formula & symmetry & case & measured & theory & remark & result \\
\hline
Mg3CdTe4 & P-43m & Te on Cd's site & - & r2SCAN+rVV10 with HSE06 band edges & - & number of unpaired electrons per defect of charge +2 0.00; number of unpaired electrons per defect of charge +1 1; number of unpaired electrons per defect of charge 0 0.00; number of unpaired electrons per defect of charge -1 1; number of unpaired electrons per defect of charge -2 0.00 \\
InP (indium phosphide) & - & cadmium-beryllium pair (CdIn–BeIn) & - & DFT (r2SCAN) & - & lowest obtained energy ΔE$_{min}$ at 5.91 Å defect spacing and charge -2, measured from the closest-pair configuration -0.06 eV \\
c-boron nitride & - & - & BN (hexagonal (h-BN), P63/mmc): smallest direct gap 6.4 eV (film, 300 K, photocurrent spectroscopy) & DFT (r2SCAN) & - & calculated minimum vertical gap between the valence and conduction bands 9.59 eV \\
Hf$_{2}$N$_{2}$S & Immm, No. 71 & aluminum atom occupying a hafnium lattice site (AlHf), at the chemical potential limit most favorable to the defect & - & r2SCAN with HSE06 band edges & further charges may be stable & energy of formation for net charge +3 with the electron chemical potential at the VBM 2.48 eV; energy of formation for net charge +2 with the electron chemical potential at the VBM 2.80 eV; energy of formation for net charge +1 with the electron chemical potential at the VBM 3.74 eV; energy of formation for net charge -1 with the electron chemical potential at the VBM 3.44 eV \\
TiCrAl$_{6}$(112) surface & P4/mmm, No. 123 & TiCrAl$_{6}$-terminated, with TiCrAl$_{6}$ beneath & - & DFT (r2SCAN) & - & work function 4.30 eV \\
Al$_{2}$O$_{3}$ (alumina) & - & interstitial fluorine (F$_\text{i}$) diffusion, corundum, q=+1 & - & DFT (r2SCAN) & At the highest saddle the closed shell isn't the lowest electronic state; this method missed its lab check & E$_{mig}$ (within the (0 0 1) plane) 2.00 eV \\
R-niobium pentoxide & - & neutral niobium vacancy defect (VNb), at the Nb-rich extreme & - & DFT (r2SCAN) & - & unrelaxed E$_{form}$ 18.75 eV; total magnetic moment change ΔM 1 Bohr magnetons \\
Ga$_{27}$As$_{26}$N & P1, No. 1 & nitrogen vacancy defect (VN) & - & r2SCAN with HSE06 band edges & - & emission FWHM at 300 K for electron capture in charge state 0 0.30 eV \\